Calculated properties

## NaCr₂O₃ (P3̄m1)
r²SCAN results
maximum local magnetic moment: 2.71 μB
saturation magnetization: 0.00 T

## HgPt(CN)₂ (Pmn2₁)
r2SCAN, on the structure from r2SCAN+rVV10, of the electrons alone, at long wavelengths results
index of refraction computed with r²SCAN: 2.673
Δn (r2SCAN): 0.878

## TlMn₃O₆ (C2/m)
HSE results
theoretical smallest valence-to-conduction band separation at the same k-point: 1.92 eV

## MnPdF₆ (I4/m)
r2SCAN+U results
E_form: -2.11 eV atom⁻¹

## NaLiGeF₆ (R3), element: Li
r2SCANh results
average binding energy of the Li atoms: 8.10 eV atom⁻¹
average potential vs. Li metal for complete Li removal: 8.10 V
ΔV/V0 on Li insertion (V0 = volume of the Li-free host): 2.4 %
theoretical bandgap after full lithium extraction: 0.00 eV

## NaSe (P-62m)
r²SCAN results
density: 3.27 g/cm³
E_hull (compound itself excluded from the hull): 17 meV per atom
cohesive energy (E_coh): 2.78 eV atom⁻¹
expt.: NaSe (Li2O2 type, P63/mmc): density = 3.35 g/cm³

## K4BeAs2 (R-3m)
HSE results
cell volume per atom: 34.5 Å³ per atom
expt.: volume = 34.33 Å³/atom (diffraction)

## Hg4MnTe5 (I-4)
r2SCAN+rVV10 results
maximum local magnetic moment: 4.33 μB
saturation magnetization: 0.00 T
energetic preference for ferromagnetism over the lowest-lying alternative ordering: -14 meV per magnetic atom

## LiGdO2 (Pnma)
GGA-PBE results
E_form: -2.86 eV atom⁻¹

## Li₄SbS₂Br₃ (P2₁/m), compare: mixture
DFT-LDA results
DFT-LDA bandgap Eg: 1.79 eV

## RbTlTe (P2₁3)
HSE results
theoretical smallest valence-to-conduction band separation at the same k-point: 2.04 eV

## MnHfF₆ (R3̄)
r2SCAN+U results
cell volume per atom: 16.2 Å³ per atom

## Ac4Ni3O9 (I4mm)
r²SCAN results
density: 9.16 g/cm³
E_hull (compound itself excluded from the hull): 43 meV per atom
cohesive energy (E_coh): 6.03 eV atom⁻¹

## Ti3Fe3C (P4/nmm)
r²SCAN results
magnetic moment per atom: 0.56 μ_B/atom

## KHgTl (Pnma)
r²SCAN results
E_form: -0.24 eV atom⁻¹

## La₂CrTcO₈ (P1̄)
r²SCAN results
magnetic moment per atom: 0.00 μ_B/atom

## Ce₂ZnAs₄ (P4̄m2)
GGA-PBE results
E_form: -0.90 eV atom⁻¹

## AgNiCl4 (P-1)
r2SCAN+rVV10 results
density: 3.98 g/cm³
E_hull (compound itself excluded from the hull): 29 meV per atom
cohesive energy (E_coh): 3.04 eV atom⁻¹

## TlYCl₂F₂ (P4/mmm)
r²SCAN results
magnetic moment per atom: 0.00 μ_B/atom

## InTeCl (P21/c)
r2SCAN+rVV10 results
cell volume per atom: 31.5 Å³ per atom

## Cs₃Fe₂O₅ (C2)
r2SCAN+U results
cell volume per atom: 20.4 Å³ per atom

## YbBi₂Te₄ (R3̄m)
r2SCAN+rVV10 results
E_form: -0.70 eV atom⁻¹

## Tl₂Ag₂HfSe₄ (C2/m)
r2SCAN+rVV10 results
cell volume per atom: 24.3 Å³ per atom

## Na₂(OH)₂·H₂O (Amm2)
r2SCAN+D3 results
cell volume per atom: 8.7 Å³ per atom

## SnS (tin monosulfide) (P2₁3)
r²SCAN results
cell volume per atom: 27.6 Å³ per atom
expt.: SnS (Pnma): volume = 24.19 Å³/atom (diffraction)

## YIn (P4/mmm)
r²SCAN results
shear modulus μ: 27 GPa
tensile modulus: 70 GPa

## Sr₂YbRuO₆ (P2₁/c)
r²SCAN results
cell volume per atom: 13.4 Å³ per atom

## Ag₂HgP₂ (Cmcm)
r2SCAN+rVV10 results
E_form: 0.00 eV atom⁻¹

## Cs5Rb2Ni2F11 (I4mm)
a learned potential, harmonic, on a structure that the potential relaxed and DFT didn't results
lowest zone-center optical phonon frequency (MLIP, imaginary shown as negative): 18 1/cm
ML-potential frequency of the top Gamma-point phonon excluding the LO shift: 478 1/cm
lowest cell-doubling zone-boundary phonon frequency (MLIP, imaginary modes shown as negative): 9 1/cm
most negative phonon frequency (MLIP, 0 if no imaginary modes): 0 1/cm
highest phonon wavenumber calculated with a machine-learning force field: 492 1/cm
first moment of the normalised phonon DOS from a machine-learned potential: 173 1/cm

## Pd4Au3Zn3Sn2 (P-3m1), no spin
r²SCAN results
bulk modulus: 138 GPa

## NaNi₃O₆ (C2/m)
r²SCAN results
maximum local magnetic moment: 1.98 μB
saturation magnetization: 0.30 T

## RuPSe (P2₁/c)
HSE results
theoretical smallest valence-to-conduction band separation at the same k-point: 1.49 eV